Simulation summary

| compound | symmetry | method | theoretical band gap [eV] | measured |
|---|---|---|---|---|
| LiMnP | P4222 | r2SCAN meta-GGA | 1.08 | - |
| CaGaAl | P-6m2 | r2SCAN meta-GGA | 0.00 | - |
| Na4TlBr5 | Immm | HSE06 hybrid DFT | 3.73 | - |
| K2PtC2 | P-3m1 | HSE06 hybrid DFT | 1.64 | - |
| As2SeS | Pc | HSE06 hybrid DFT | 1.29 | - |
| VGa | P4/mmm | r2SCAN meta-GGA | 0.00 | VGa (phase not stated): band gap = 0 eV (a metal, no gap) |
| Hf2N2Te | I4/mmm | HSE06 hybrid DFT | 0.18 | - |
| PbCoF6 | R-3 | r2SCAN+U | 1.17 | - |
| YBiO4 | P2/c | HSE06 hybrid DFT | 2.16 | - |
| Ba2HgP2 | Cmc21 | r2SCAN+rVV10 | 0.59 | - |
| LiCoMoCl6 | Pnn2 | r2SCAN+rVV10 | 0.79 | - |
| HgV2O6 | C2/m | HSE06 hybrid DFT | 3.86 | - |
| Cs2KNiF6 | I4/mmm | r2SCAN+U | 1.21 | - |
| AgCd | Pmma | r2SCAN meta-GGA | 0.00 | AgCd (Pm-3m): band gap = 0 eV (metallic, no gap) |
| Al | Im-3m | r2SCAN meta-GGA | 0.00 | Al (phase not stated): band gap = 0 eV (a metal, no gap) |
| CsPaTe3 | Pm-3m | HSE06 hybrid DFT | 0.83 | - |
| CrCl3 | P63/mcm | r2SCAN+rVV10 | 2.68 | CrCl3 (monoclinic layered, C2/m): optical gap = 3.1 eV (optical transmission) |
| SrAuF | P4/nmm | HSEsol | 0.61 | - |
| NaPt2Se3 | P-3m1 | HSE06 hybrid DFT | 1.32 | - |
| Li2SrCaH6 | P4/mmm | DD-RSH-CAM with spin-orbit coupling | 2.91 | - |
| TlPtF3 | Pm-3m | HSE06 hybrid DFT | 2.20 | - |
| K3Mo2Br9 | P63/m | r2SCAN+rVV10 | 2.22 | - |
| Na2ZnO2 | P21/c | HSE06 hybrid DFT | 2.88 | - |
| KGeH3 | P21/m | r2SCAN meta-GGA | 2.65 | - |
| Cs2CuAlCl6 | I-42m | HSE06 hybrid DFT | 4.59 | - |
| HgPtSe3 | C2/m | HSE06 hybrid DFT | 0.85 | - |
| MnCo2Pt | P4/mmm | r2SCAN meta-GGA | 0.00 | - |
| BaBi2O4 | P63/mmc | r2SCANh | 3.38 | - |
| BaHg2F6 | I4/mmm | HSE06 hybrid DFT | 3.71 | - |
| KSr3GeCl3 | Pm-3m | DD-r2SCANH with spin-orbit coupling | 0.59 | - |
| Na2MnF5 | P4/mcc | r2SCAN+U | 1.95 | - |
| Cs2PdCl4 | C2/m | HSEsol | 3.44 | - |